DFT results

[DFT-PBEsol] CdFMgN [P3m1, trigonal], at p = 6 GPa: volume = 14 Å³ per atom
[DFT (r2SCAN)] Pb₃ZrTi₂O₉ (lead zirconium titanium oxide) [Pm, monoclinic], -0.5% uniaxial deformation along [010] (remark: doubtful): mean electron effective mass = 1.13 electron masses
[DFT (LDA)] Ta₆ZrC₇ (tantalum zirconium carbide) [Immm, orthorhombic] (remark: doubtful: it includes the strain energy of another functional's geometry): formation energy = -0.8 eV per atom
[SevenNet-0 (machine-learned potential)] CFeO₂Sr [P4/mmm, tetragonal], -1.5% uniaxial deformation along [001]: volume = 12 Å³ per atom
[DFT-PBEsol] MnNiTe₂ (manganese nickel telluride) [P-3m1, trigonal]: density of states within about 0.2 eV of the Fermi level = 0.590 states/eV per atom, mean Fermi velocity = 4.288 10⁵ m/s, spin polarisation near the Fermi level = 8.36 %, largest spin moment on one atom = 3.340 μB
[DFT-PBEsol] BaSrHf2O6 [P4/mmm], +1% uniaxial strain along [001]: energy relative to the unstrained cell = 1.292 meV/atom, uniaxial stress, positive in tension = 3.102 GPa
[vdW-DF-cx] ZrTiGe2 [R-3m]: volume = 19 Å³ per atom
[DFT (r2SCAN)] BaSrZr2O6 [P4/mmm]: mean electron effective mass = 0.52 electron masses
[r²SCAN+D3(BJ)] La2Ag3Cu3Al4 [Amm2] (remark: doubtful: it includes the strain energy of another functional's geometry): formation energy = -0.3 eV per atom
[DFT (LDA)] MoSTe [R3m, rhombohedral], +3.6% (0001) biaxial strain (remark: doubtful: the gap is so narrow that the bands may be crossed or inverted): calculated smallest direct gap = 1.177 eV
[SevenNet-0 (machine-learned potential)] B2 RuTa: volume = 16 Å³ per atom [experiment: volume = 16.19 Å³/atom (diffraction)]
[DFT-PBE] AsPSnZn [Pmm2, orthorhombic], -1% uniaxial deformation along [010]: lattice constant a = 4.124 Å, lattice constant b = 4.090 Å, lattice constant c = 5.829 Å, density = 4.897 g/cm³, mean distance to the nearest neighbour = 2.463 Å, shortest distance from As to its first shell of neighbours = 2.480 Å
[MACE-MPA-0 (machine-learned potential)] SnSi2O6 [C2], -0.5% uniaxial strain along [100]: energy relative to the unstrained cell = 0.057 meV/atom, uniaxial stress, positive in tension = -0.244 GPa
[DFT-PBEsol] Ba2ZrPbO6 [P4/mmm], +1.2% biaxial strain in the (001) plane: calculated band gap = 0.6 eV
[DFT (r2SCAN)] Li₃Ag₃Sn₂ intermetallic [Pmm2, orthorhombic], -2% (001) biaxial strain: density of states within about 0.2 eV of the Fermi level = 0.257 states/eV per atom, energy relative to the unstrained cell = 4.451 meV/atom, mean in-plane stress, positive in tension = -2.034 GPa
[PBE+rVV10L] W2S3Se [P3m1]: volume = 19 Å³ per atom